DFT results

Crystal, Symmetry, System, Functional, Calculated minimum vertical band gap [eV], observed
GaCdCsCl₆, #149, lattice fixed to that of CsPbGaCl₆, N12-SX, 4.502, -
GeNH6F, R3m, -, DFT (LDA), 4.445, -
LiO, P42/mnm, -, WC, 3.550, "LiO (P63/mmc): optical gap 3.0 eV (powder, 295 K, UV/Vis diffuse reflectance)"
MgGa2GeN4, I-42m, -, DD-RSH-CAM, 3.882, -
CdZn2SSe2, Cm, +2% uniaxial strain along [100], DD-r2SCANH, 2.449, -
Hf₂GeS₄Se₂, #8, -1% axial strain in the [010] direction, B3LYP, 1.653, -
SrCuBiTe3, P21/m, -, AK13, 1.011, -
K2PbGeBr6, R3, at 6 GPa, DFT-HSE06, 3.413, -